Computed values

At the DFT-PBEsol level, cubic AgMgRhH₆ [No. 216] shows a volume per atom of 8 Å³/atom.

According to DFT-HSE06, Hf2SnO6 [P-31m] has a volume per atom of 12 Å³/atom.

At the DFT (LDA) level, MgTe [P-3m1] shows a volume per atom of 31 Å³/atom. Experiment gives MgTe (P63mc) a volume of 32.42 Å³/atom (diffraction).

According to DFT-PBEsol, double perovskite Rb₂LiYBr₆ has a volume per atom of 32 Å³/atom.

According to r2SCAN+rVV10, 2H-WSe₂ (+3% biaxial strain in the (0001) plane) has a volume per atom of 22 Å³/atom. In the lab, unstrained WSe2 (P63/mmc) shows a volume of 20.15 Å³/atom (diffraction).

According to HSEsol, Ti2Cu3 [C2/m] has a volume per atom of 13 Å³/atom. As measured, Ti2Cu3 (I4/mmm) has a volume of 13.77 Å³/atom (diffraction).

At the vdW-DF3-opt2 level, cubic Cs₂Pb₂O₃ [No. 199] shows a volume per atom of 26 Å³/atom.

According to DFT-PBEsol, tetragonal PdNi₂Ga [No. 123] has a volume per atom of 12 Å³/atom.

According to WC, tetragonal NaGaI₄ [No. 82] has a volume per atom of 44 Å³/atom.

At the DFT-PBEsol level, trigonal TaNb₂N₃ [No. 157] shows a volume per atom of 13 Å³/atom.

At the DFT-r2SCAN level, monoclinic Ti₂Si₂O₇ [No. 12] (remark: doubtful: it relaxed to a cell whose proportions differ from the given one's by over 8%) shows a volume per atom of 11 Å³/atom.

According to SevenNet-l3i5 (machine-learned potential), tetragonal BaAgN₂ [No. 123] has a volume per atom of 19 Å³/atom.